Simulation summary

L10 AuCu (space group P4/mmm), -1.6% [001] uniaxial strain by r2SCAN (remark: doubtful) → Fermi velocity averaged over the Fermi surface 9.923 10⁵ m/s
CNRuTi (space group P-3m1) by r2SCAN → mass per unit volume 7.194 g/cm^3, mean NN distance 2.077 Å, unit cell dimension a 2.925 Å, lattice constant c 10.90 Å, average nearest-neighbor distance at the 6-coordinate Ru site 2.205 Å
Al5PSb4 (space group R3m) by r²SCAN+SOC → cell volume per atom 28 A^3/atom
Cu3Au-type Cu3Pt, +1% [110] uniaxial strain by rMGGAC (remark: doubtful: the run may have ended in a false, metastable or unconverged electronic or spin state) → average DOS within approximately ±0.2 eV of the Fermi level 0.441 states/eV per atom, Fermi velocity averaged over the Fermi surface 6.009 10⁵ m/s
AlGa2In2Sb5 (space group R3m) by r²SCAN+rVV10 (remark: doubtful: it includes the strain energy of another functional's geometry) → ΔH_f -0.2 eV/atom
scheelite-type YAsO4 (space group I41/a) by MACE-MPA-0 (machine-learned potential) → cell volume per atom 12 A^3/atom; vs experiment: YAsO4 (I41/amd): volume = 12.40 Å³/atom (diffraction)
MgNbPt2 (space group P4/mmm) by SCAN+rVV10 → theoretical band-gap energy 0.0 eV
CdPb3Se4 (space group C2/m), -1.5% (010) biaxial strain by GFN1-xTB (tight binding) → E(ε) − E(0) 4.135 meV per atom, direction-averaged in-plane stress σ_ip (positive for tension) -1.774 GPa